{"formula": "tetragonal B2AlP2Sb", "sg": "I-4m2", "xc": "GGA-PBEsol", "remark": "doubtful: the gap is so narrow that the bands may be crossed or inverted", "calculated band gap [eV]": 0.09}
{"formula": "hexagonal lithium peroxide", "case": "biaxial ε∥ = -3%, (11-20) plane", "xc": "GW (G0W0@PBE)", "calculated band gap [eV]": 5.49, "experiment": "unstrained LiO (P63/mmc): optical gap 3.0 eV (powder, 295 K, UV/Vis diffuse reflectance)"}
{"formula": "CaPbS2", "sg": "P4/mmm", "xc": "GW (G0W0@PBE)", "calculated band gap [eV]": 0.98}
{"formula": "tetragonal LiAlGeO4", "sg": "I-4", "xc": "HSE06@PBE", "calculated band gap [eV]": 5.92}